Simulation summary

Cd4HgSTe4 (space group Cm)
functional: vdW-DF
volume: 36.3 Å³/atom

S (space group C2/m), under 4 GPa
functional: QSGW
theoretical band gap: 0.80 eV
measured: S (Fddd) at ambient pressure: band gap = 2.5 eV

theta-CuAl2 (space group I4/mcm), -2.25% strain applied along the [100] axis
functional: GGA-PBEsol
volume: 14.4 Å³/atom
measured: unstrained CuAl2 (I4/mcm): volume = 14.96 Å³/atom (diffraction)

CrMo2W2N5 (space group P3m1)
functional: GGA-PBEsol
energy of formation: -0.48 eV/atom

GaRu8 (space group I4/mmm)
functional: GGA-PBEsol
density of states within about 0.2 eV of the Fermi level: 0.809 states/eV per atom

wurtzite CdS (space group P63mc)
functional: sX-LDA
theoretical band gap: 1.76 eV
measured: band gap = 2.42 eV (wurtzite, at Γ)

CoAlNO (space group Pmc21)
functional: MACE-MPA-0 (machine-learned potential)
remark: not the ground state
lowest optical phonon at the zone centre (negative if imaginary): 75.19 cm⁻¹

ScBiGa2O6 (space group P-3)
functional: MACE-MPA-0 (machine-learned potential)
volume: 12.4 Å³/atom

TiZnCu2S4 (space group Pmn21)
functional: GGA-PBEsol
theoretical band gap: 0.88 eV

PtZr3S8 (space group P-3m1)
functional: vdW-DF2
hole mass (harmonic mean over directions): 1.321 m_e

P3Cl14Br (space group I4/m), -1% strain applied along the [110] axis
functional: PET-OMAD-S+D3(BJ) (machine-learned potential)
energy relative to the unstrained cell: 0.060 meV/atom
uniaxial stress, positive in tension: -0.080 GPa

GaBi3S3Te3 (space group Pm)
functional: r2SCAN+rVV10
hole mass (harmonic mean over directions): 0.595 m_e

Ru2CaBa3Se9 (space group P-3m1)
functional: r²SCAN
density: 5.605 g/cm³
mean distance to the nearest neighbour: 2.695 Å
lattice constant a: 7.349 Å
lattice constant c: 8.646 Å
mean distance from the Se site to its first shell of neighbours: 2.458 Å

Ag2TeCl6 (space group R-3), +1% equibiaxial strain in (11-20)
functional: HSE06+D3(BJ)
theoretical band gap: 3.49 eV

CaAg (space group Pm-3m)
functional: WC+SOC
theoretical band gap: 0.00 eV

BeCN2 (space group I-42d), -0.75% equibiaxial strain in (001)
functional: GGA-PBEsol
mean electron mass: 0.94 m_e

GaIn3Ag4Ba2 (space group P-4m2), +0.5% strain applied along the [110] axis
functional: r²SCAN
theoretical band gap: 0.00 eV

GaCsCl3 (space group Pm-3m)
functional: AM05
density of states within about 0.2 eV of the Fermi level: 0.179 states/eV per atom

GeSi2 (space group P-3m1), +1.2% equibiaxial strain in (0001)
functional: SevenNet-0 (machine-learned potential)
energy relative to the unstrained cell: 2.676 meV/atom
mean in-plane stress, positive in tension: 1.620 GPa

ScYSe3 (space group P21/m)
functional: MGGAC
hole mass (harmonic mean over directions): 0.594 m_e

W2P3 (space group C2/m)
functional: r2SCAN+rVV10
remark: doubtful: it includes the strain energy of another functional's geometry
energy of formation: -0.41 eV/atom

TaYMgSrO6 (space group F-43m)
functional: GGA-PBEsol
volume: 12.1 Å³/atom

N (space group Cmcm), under 3 GPa
functional: vdW-DF3-opt1
theoretical smallest direct gap: 6.592 eV
measured: N2 (Pa-3): optical gap = 8.5 eV (film, 6 K, VUV absorption)

HfZnY2O6 (space group C2/m)
functional: GGA-PBEsol
theoretical band gap: 3.57 eV